Calculated properties

orthorhombic ordered Cs₀.₅Rb₀.₅O(100) in Imm2 (thickness t = 4.2 Å) was studied in DFT-r2SCAN, where its ionisation energy equals 2.00 eV.
4H-silicon carbide(10-10) in P6₃mc (hydrogen-terminated film, 5.3 Å thick) was studied in DFT-HSE06, where its ionisation energy equals 5.76 eV.
A (010) slab of monoclinic LaTaO₄ (lanthanum tantalate) in P2/c (thickness t = 17.0 Å) was studied in vdW-DF-cx, where its ionisation energy equals 6.83 eV.
Within HSE06@PBE, monoclinic ordered Ge₀.₅Si₀.₅O₂(010) in P2₁/c (thickness t = 6.6 Å) is found to have an ionisation energy of 9.86 eV.
Within PBEsol+D3, the (010) surface of Ga3AlP2As2 in Cm (9.9 Å film) is found to have an ionisation energy of 5.17 eV.
Within DFT-PBE, rhombohedral ordered Sc₀.₅Ga₀.₅N(10-10) in R-3m (thickness t = 5.4 Å) (remark: doubtful: the cells may differ in a second way, such as a distortion that only some of them made, so their differences needn't come from the stated change) is found to have an ionisation energy of 3.56 eV.
The (10-10) surface of HfZr2S6 in P-3m1 (8.1 Å film) was studied in rVV10, where its ionisation energy equals 6.59 eV.
A two-dimensional (2D) nanosheet of tetragonal CdCl₂ (cadmium(II) chloride) in P-4m2 (layer number N = 1) was studied in PBE+D3(BJ), where its ionisation energy equals 7.94 eV.
Within DFT-HSE06, a two-dimensional (2D) nanosheet of rhombohedral ZnBi₂Te₄ in R-3m (2-layer stack) is found to have an ionisation energy of 4.99 eV.
The (11-20) surface of Li2TaSbO6 in R-3 (7.8 Å film) was studied in PW91, where its ionisation energy equals 7.23 eV.
Within PBE+D3, a two-dimensional (2D) nanosheet of monoclinic Bi₃SbSeTe₅ in Pm (2-layer stack) (remark: doubtful) is found to have an ionisation energy of 4.04 eV.
Within LAK, a sheet of beta-GaSe in P63/mmc (4 layers) is found to have an ionisation energy of 5.52 eV. Experiment gives GaSe (P-6m2) an ionisation energy of 5.4 eV (ultraviolet photoemission in ultrahigh vacuum).